CoRuPt2Ni4 in Pmmm by GGA-PBEsol (remark: doubtful: it includes the strain energy of another functional's geometry) → formation energy 0.03 eV/atom
Pb2ZrNbO6 in P4/mmm by WC → density of states within about 0.2 eV of the Fermi level 0.371 states/eV per atom
InSc2AlS6 in R3 by GGA-PBEsol → calculated band gap 1.32 eV
rock-salt InSb in Fm-3m by r²SCAN → volume 28.3 Å³/atom [lab value: InSb (F-43m): volume = 34.12 Å³/atom (diffraction)]
Ti2N2O in Cmc21 by GGA-PBE → calculated band gap 2.04 eV
lutetium orthotantalate in P2/c, +1.5% uniaxial strain along [100], other dimensions held by GGA-PBE (remark: doubtful) → electron effective mass 1.63 m_e
RbVCl3 in P63/mmc by GGA-PBEsol (remark: doubtful: the run may have ended in a false, metastable or unconverged electronic or spin state) → volume 23.6 Å³/atom [lab value: volume = 25.77 Å³/atom (diffraction)]
CdZrN2 in R-3m by revTPSS → hole mass (harmonic mean over directions) 0.610 m_e
Zr2NbAl9 in C2/m by SCAN → calculated band gap 0.00 eV
14H-carborundum in P3m1, +1.6% uniaxial strain along [11-20] by GGA-PBEsol → mean transverse strain -0.248 %
PtAsF, atomically thin sheet by LDA (remark: without LO-TO splitting) → highest zone-center phonon 349 cm-1
calcium difluoride in Fm-3m by GW (G0W0@PBE) → calculated smallest direct gap 10.93 eV [lab value: smallest direct gap = 11.7 eV (fluorite, single crystal, Γ15-Γ1 interband transition, above exciton peak, reflection spectra)]
Sn4S2SeTe in Pm by optB86b-vdW → volume 27.3 Å³/atom
zirconium orthogermanate in Cmmm, +2% uniaxial strain along [100] by GGA-PBEsol → lattice constant a 6.668 Å, lattice constant b 6.687 Å, lattice constant c 3.032 Å, density 5.597 g/cm³, mean distance to the nearest neighbour 1.959 Å, shortest distance from O to its first shell of neighbours 1.931 Å
Ti4AlSi3 in Pm, -2.4% biaxial strain in the (010) plane, other dimensions held by r²SCAN → density of states within about 0.2 eV of the Fermi level 0.485 states/eV per atom, energy relative to the unstrained cell 20.05 meV/atom, mean in-plane stress, positive in tension -8.849 GPa
Pb2TiSnO6 in Pmm2, +3.38% shear strain between [100] and [001] by MACE-MPA-0 (machine-learned potential) → energy relative to the unstrained cell -0.511 meV/atom, shear stress 0.981 GPa